Crystal  Space group  Case  Theory  Result  experiment
Li$_{2}$CdSiTe$_{4}$  I$\bar{4}$2m  -  TASK  CBM effective mass 0.28 m₀  -
Co$_{5}$Ni$_{3}$ intermetallic  Cmmm  +2.25% strain along the [100] axis, no transverse cell relaxation  PBEsol  magnetic moment 1.27 Bohr magnetons per atom  -
V3MoN2  P3m1  -  PBEsol  c$_{33}$ 446.3 GPa; c$_{44}$ 112.4 GPa; Poisson's ratio (Hill) 0.280; isotropic aggregate V$_{P}$ 7.876 km/s; S-wave velocity of the polycrystalline material 4.355 km/s; Debye temperature from elastic wave velocities 654.4 K  -
hexagonal ordered Cs₂Rb₀.₅K₀.₅Sb  P6̄m2  -  PET-MAD-S 1.6 (machine-learned potential)  bulk modulus B 10 GPa  -
barium strontium iron oxide Ba$_{3}$SrFe$_{2}$O$_{6}$  C2  -  r2SCAN  highest spin moment of any atom 3.401 μ_B  -
honeycomb layered Na$_{3}$SbCo$_{2}$O$_{6}$  -  parallel magnetic moments  AM05  magnetic moment 0.50 Bohr magnetons per atom  -
MgAg$_{2}$SiO$_{4}$  I$\bar{4}$  pressurized to 4 GPa  optB88-vdW  theoretical minimum direct band gap 1.188 eV  -
ZnCN$_{2}$  P6$_{3}$/mmc  -  HSE06  volume per atom 10.8 A^3/atom  ZnCN2 (I-42d): volume = 13.16 Å³/atom (293 K, diffraction)
Y$_{4}$AsC$_{2}$Se  P2/m  -  r2SCAN  average distance from the C site to its 6 nearest neighbors 2.563 Å  -
TaW$_{3}$Ir$_{2}$ intermetallic  Cmmm  -  MACE-MPA-0 (machine-learned potential)  volume per atom 15.8 A^3/atom  -
AgIn$_{8}$ intermetallic  I4/mmm  pressurized to 6 GPa  PBEsol  theoretical energy band gap 0.00 eV  -
barium strontium hafnium sulfide BaSrHfS$_{4}$  I4mm  -  HISS  theoretical energy band gap 1.92 eV  -
LuPd$_{4}$ intermetallic  I4/m  -  r2SCAN+rVV10  volume per atom 16.2 A^3/atom  -
iridium palladium germanide IrPd$_{3}$Ge$_{4}$  Pm  -  LDA  DOS within ~0.2 eV of E$_{F}$ 0.271 states/eV per atom  -
NaCsI$_{2}$O$_{6}$  Pm  -  LMBJ  theoretical minimum direct band gap 4.165 eV  -
Mo$_{4}$Ru$_{5}$Ag intermetallic  C2/m  -  PBEsol  lowest ω$_{opt}$(Γ) (< 0 if imaginary) 77.21 1/cm  -